Task: estimate the PBEsol result for Ga1 O3 Sc1 (Cm, #8).
Answer: calculated Eg 2.95 eV

Q: What does B3LYP give for Bi1 Sb3 Te6 (Cm, #8)?
A: The calculated largest Eg near the Fermi energy is 0.723 eV and the calculated electronic gap between occupied and empty levels is 0.723 eV.
Experiment gives Bi1 Sb3 Te6 (alloy, R-3m) a band gap of 0.17 eV (FTIR absorption edge).

Task: estimate the WC result for a neutral P interstitial in Cu3PS4 (Pmn21) (32-atom cell).
Answer: net spin magnetization integrated over the cell 0.977 Bohr magnetons and largest on-site spin moment 0.192 Bohr magnetons

Task: estimate the PBEsol result for Mo1 Ni1 (101) (P4/mmm, #123) (d_slab = 12.8 Å).
Answer: avg. NN distance rNN 2.555 angstrom, slab thickness between the outermost nuclei 10.59 angstrom and min. internuclear distance 2.535 angstrom

Task: estimate the RPBE result for B substituting for C (next to 6 V) in V3WC4 (Pm-3m) (12.5% B).
Answer: electronic density of states near the Fermi level (within about 0.4 eV) 0.495 states/eV per atom

Task: estimate the r2SCAN result for Hg1 Li4 Na2 Pb1 (P4/mmm, #123).
Answer: volumetric mass density 4.826 g/cm3, avg. NN distance rNN 2.979 angstrom, Pb–neighbour distance averaged over the 8 closest atoms 2.961 angstrom and Hg–neighbour distance averaged over the 8 closest atoms 3.034 angstrom

Q: What does revPBE+D3(BJ) give for wurtzite CdTe (11-20) (d_slab = 7.0 Å)?
A: The conduction band minimum below the vacuum level is 3.11 eV.
In the lab, CdTe (cubic, F-43m) shows an electron affinity of 4.28 eV.

Q: What does PBE give for ordered Mo0.5W0.5Si2 (100) (P4/nmm, #129) (d_slab = 9.7 Å)?
A: The avg. NN distance rNN is 2.572 angstrom, the slab thickness between the outermost nuclei is 7.998 angstrom and the min. internuclear distance is 2.520 angstrom.

Q: What does PBE give for B2 NiAl?
A: The electronic density of states near the Fermi level (within about 0.2 eV) is 0.412 states/eV per atom and the mean Fermi speed is 7.378 10⁵ m/s.

Q: What does r2SCAN give for carbon incorporated on the nitrogen sublattice (C_N) (next to 2 Hf and 4 Zr) in ordered Hf0.75Zr0.25N (P4/mmm, #123) (on 1 of 16 sublattice sites)?
A: The a-axis length is 3.207 angstrom, the cell parameter along the c axis is 9.092 angstrom, the average nearest-neighbor distance at the 6-coordinate dopant site is 2.247 angstrom and the volumetric strain based on volume per atom is 0.537 %.

Q: What does r2SCAN give for C6 Nb1 Ta5 (100) (C2/m, #12) (d_slab = 14.2 Å) (remark: doubtful: it includes the strain energy of another functional's geometry)?
A: The surface formation energy is 3.44 J/m^2.

Q: What does r2SCAN give for Au substituting for Cu in LaCu2Ge2 (I4/mmm) (1 in 10)?
A: The substitution energy E_sub is -0.08 eV.